Simulation summary

Li2(HF2)F (space group P-6m2) by GGA-PBE -> formation enthalpy -2.50 eV per atom
titanium tantalum oxide Ti2Ta6O11 (space group P-3m1) by GGA-PBE -> formation enthalpy -2.39 eV per atom
Zn3CrTe4 (space group I213) by r²SCAN -> formation enthalpy -0.45 eV per atom
Ti2O3F2 (space group Pbam) by r2SCAN+rVV10 -> formation enthalpy -3.43 eV per atom
MgZrN2 (space group R-3m) by r²SCAN -> formation enthalpy -1.60 eV per atom
manganese nickel nitride Mn2Ni2N (space group P4/mmm) by r²SCAN -> formation enthalpy -0.22 eV per atom
K2CaHfSe4 (space group P2/m) by r2SCAN+rVV10 -> formation enthalpy -1.76 eV per atom
potassium lanthanum cobalt phosphide KLaCo4P4 (space group P4/mmm) by r²SCAN -> formation enthalpy -0.77 eV per atom
yttrium manganese boride YMnB4 (space group Pbam) by r²SCAN -> formation enthalpy -0.66 eV per atom
Y3Mg2Sn3 intermetallic (space group P63/mcm) by r²SCAN -> formation enthalpy -0.61 eV per atom
KCaAs (space group P63/mmc) by optB86b-vdW -> formation enthalpy -0.85 eV per atom
CsFe2S2 (space group I4/mmm) by GGA-PBE -> formation enthalpy -0.67 eV per atom
GdNi2B2 (space group I4/mmm) by r²SCAN -> formation enthalpy -0.44 eV per atom
potassium silver copper fluoride K2AgCuF6 (space group P4/mbm) by r²SCAN -> formation enthalpy -2.23 eV per atom
Os2HfIn intermetallic (space group Fm-3m) by r²SCAN -> formation enthalpy -0.17 eV per atom
Eu2SeF2 (space group I4/mmm) by r²SCAN -> formation enthalpy -3.34 eV per atom
CdMnIrO6 (space group P-31c) by r²SCAN -> formation enthalpy -1.28 eV per atom
CsIClF3 (space group Immm) by r2SCAN+rVV10 -> formation enthalpy -1.82 eV per atom
lithium barium chloride LiBaCl3 (space group R-3c) by r2SCAN+rVV10 -> formation enthalpy -2.64 eV per atom
α-MoTe2 by r2SCAN+D4 -> formation enthalpy -0.28 eV per atom; vs experiment: MoTe2 (P21/m): formation enthalpy = -0.2902 eV/atom (powder, 298.15 K, quoted from O'Hare and Hope)
DyO(OH) (space group P21/m) by r²SCAN -> formation enthalpy -2.89 eV per atom
strontium bismuth iron oxide SrBiFe2O6 (space group R-3) by r²SCAN -> formation enthalpy -1.85 eV per atom
HoNiC2 (space group Amm2) by GGA-PBE -> formation enthalpy -0.35 eV per atom
zavaritskite (BiOF) (space group P4/nmm) by HSE -> formation enthalpy -1.76 eV per atom